DFT results

1. Co5 Sb2 Y2 in P4/mmm: HSE total magnetic moment per atom 0.79 μ_B/atom
2. Fe3Se4 in P63/m, on the lattice of Ti3Se4: r²SCAN total magnetic moment per atom 1.26 μ_B/atom [experiment: unstrained Fe3Se4 (C2/m): saturation moment per atom = 0.1671 μB (powder, experimental value quoted from Tewari 2020)]
3. Cl1 Fe1 O2 in C2/m: HSE total magnetic moment per atom 0.00 μ_B/atom
4. Fe3 Mn1 Si4 in R3: DFT-LDA total magnetic moment per atom 0.08 μ_B/atom
5. NiCr2SnO6 in R3, +1.5% biaxial strain in the (11-20) plane: GGA-PBEsol total magnetic moment per atom 0.40 μ_B/atom
6. Co2 Cu2 In3 Sn1 in Pmm2, in the Cu2Au2In3Sn lattice: DFT-LDA total magnetic moment per atom 0.32 μ_B/atom
7. Cu8Co in I4/mmm: r²SCAN total magnetic moment per atom 0.19 μ_B/atom
8. Fe1 Ta1 in Pm-3m, all spins aligned parallel: DFT-LDA total magnetic moment per atom 0.42 μ_B/atom
9. Mo1 Ru1 in Pm-3m: HSE total magnetic moment per atom 0.80 μ_B/atom
10. Mn6 Pd1 Ru1 in Pm-3: DFT-LDA (remark: not the ground state) total magnetic moment per atom 1.72 μ_B/atom
11. Fe1 N1 Sc3 in Pm-3m: r²SCAN+SOC total magnetic moment per atom 0.15 μ_B/atom
12. MoNb5Co4Ni2 in Imm2: GGA-PBEsol total magnetic moment per atom 0.03 μ_B/atom
13. B4 Fe3 Mo1 in Cm: r²SCAN total magnetic moment per atom 0.87 μ_B/atom
14. Fe1 Rh4 in R-3m: DFT-LDA total magnetic moment per atom 0.51 μ_B/atom
15. Gd3 O1 Zn1 in R-3m, in the MgGd3O lattice: HSE total magnetic moment per atom 0.00 μ_B/atom
16. PuPt5 in R3m: r²SCAN total magnetic moment per atom 0.00 μ_B/atom